Calculated properties

V2TiMoO8 (Cmm2), (100) surface, 9.7 Å film | r2SCAN | surface energy γ 0.9 J m-2
(110)-oriented ZnInSn surface (F-43m, #216), t_film = 9.3 Å | HISS | calculated energy band gap 0.0 eV
ScZrGa4 (Imm2, #44), point defect Ta_Sc, dopant: Ta, 25% | rev-vdW-DF2 | mean density of states in a window of roughly ±0.4 eV centred on E_F 0.324 states/eV per atom
InGaSe2 (Pmm2), sheet, 1 layer | HISS | electron affinity (EA) 3.8 eV
TiAuZnGa (Pmmm, #47), point defect Cu_Zn, 1-in-8 replacement | r2SCAN+SOC | mean density of states in a window of roughly ±0.4 eV centred on E_F 0.577 states/eV per atom
Mg3Pd2In (P4/mmm, #123) | r2SCAN | mean density of states in a window of roughly ±0.2 eV centred on E_F 0.308 states/eV per atom
CrVO4-type InVO4, point defect Zn_V, 1-in-6 replacement | SOGGA (remark: doubtful: it includes the strain energy of another functional's geometry) | substitution energy E_sub 10.0 eV
L12 Mn3Sb (Pm-3m), (111) surface, 6.5 Å film | HSE06 | work function Φ 3.9 eV
Ta5W2VC8 (Cm), neutral W vacancy (site 1 of 2), 48-atom cell | HISS (remark: doubtful: the average over energy may be far from the value at the Fermi level itself, and can even change the other way) | mean density of states in a window of roughly ±0.4 eV centred on E_F 0.241 states/eV per atom
SrCuNiF6 (C2, #5) | r2SCAN | formation energy per atom -2.7 eV per atom
(10-10)-oriented Zr3CuAl3Si2 surface (P-62m, #189), t_film = 5.8 Å | PBEsol | work function Φ 3.5 eV
La4Y4BiSb3 (I4mm, #107) | r2SCAN | formation energy per atom -1.0 eV per atom
LuCr4Al8 (I4/mmm) | r2SCAN (remark: doubtful) | max. atomic spin moment m_s 1.042 μ_B
FeCu8 (I4/mmm), (100) surface, 7.6 Å film | r2SCAN+rVV10 (remark: not the ground state) | net magnetization 0.4 μB per atom
Ta2AgF12 (P-1, #2) | rVV10 | mean density of states in a window of roughly ±0.4 eV centred on E_F 0.231 states/eV per atom
triclinic CaGe2O5, point defect H_O (site 1 of 5), 1-in-20 replacement | GAM | net spin magnetic moment per cell 0.999 μ_B | max. atomic spin moment m_s 0.278 μ_B
(11-20)-oriented InAsF6 surface (R-3, #148), t_film = 3.8 Å | HISS+SOC | electron affinity (EA) 2.9 eV
Cs4CuAg3O4 (Fmm2, #42) | LDA | cell volume per atom 25 Å3/atom
Mg2YCu9 (R-3m, #166) | PET-OMat-S (machine-learned potential) | bulk elastic modulus 99 GPa
VMoB2 (Pmc2_1, #26) | SevenNet-0 (machine-learned potential) | bulk elastic modulus 287 GPa
V2IrTe6 (C2/m, #12) | PBEsol | formation energy per atom -0.3 eV per atom
WB2 (C2/m, #12) | SevenNet-l3i5 (machine-learned potential) | cell volume per atom 9 Å3/atom [experimental value: WB2 (P6/mmm): volume = 8.03 Å³/atom (diffraction)]
(100)-oriented HfZr2N surface (Cmc2_1, #36), t_film = 6.4 Å | r2SCAN+SOC | work function Φ 3.1 eV
In2Al3As3Sb2 (Imm2), Te substituting for Sb (next to 4 Al), 1 in 10 | r2SCAN (remark: doubtful) | substitution energy E_sub 0.3 eV